Simulation summary

compound  symmetry  case  theory  remark  result  experiment
In4PAsSb2  P3m1  -2.25% biaxial strain in the (0001) plane  r2SCAN  -  strain energy 11.12 meV atom⁻¹; average in-plane stress (tensile positive) -2.610 GPa  -
PdTaNbS6  -  two-dimensional (2D) nanosheet, biaxial in-plane strain ε = +1%  PBE  -  vacuum work function 5.52 eV  -
rhombohedral CoPdSi4  R-3m  -  SCAN  doubtful: it includes the strain energy of another functional's geometry  formation energy per atom -0.33 eV atom⁻¹  -
monoclinic Ti4CN3  C2/m  (001) plane strained biaxially by +1.2%  PET-OMat-S (machine-learned potential)  -  strain energy 4.644 meV atom⁻¹; average in-plane stress (tensile positive) 6.241 GPa  -
monoclinic AuGaPAs  Pm  -  PBE  -  cell volume per atom 22.5 A^3/atom  -
Hg4S3Te  I-42m  +1.2% biaxial strain in the (001) plane  PET-MAD-S 1.6 (machine-learned potential)  -  cell volume per atom 28.4 A^3/atom  -
perovskite barium stannate  -  uniaxially strained by -0.5% along [001]  PBE  doubtful  directionally averaged hole effective mass (harmonic mean) 1.014 m0  -
trigonal MnFeCo  P3m1  uniaxially strained by +2.4% along [11-20]  LDA  -  electronic DOS in a window of about ±0.2 eV centered on the Fermi energy 1.485 states/eV per atom; Fermi velocity averaged over the Fermi surface 2.795 10⁵ m/s; maximum site-projected spin moment 0.000 μB  -
γ-silicon nitride  Fd-3m  (110) plane strained biaxially by -1.6%  GFN1-xTB (tight binding)  -  electron effective mass m* 1.03 m0  Si3N4 (amorphous): electron mass 0.5 m_e (film, approximate value)
orthorhombic ZrMoPBr  Pmm2  -  LDA  -  cell volume per atom 18.7 A^3/atom  -
GeSi3  R3m  -0.75% biaxial strain in the (0001) plane  SevenNet-l3i5 (machine-learned potential)  without LO-TO splitting  highest-frequency Γ mode without LO–TO splitting 444 cm^-1  Si0.75Ge0.25 (diamond-type random alloy, Fd-3m): highest zone-centre phonon 502 cm⁻¹ (film, 300 K, Raman scattering)
tetragonal Nb4Pd3P8  P-4m2  external pressure of 9 GPa  AM05  -  electronic DOS in a window of about ±0.4 eV centered on the Fermi energy 0.396 states/eV per atom  -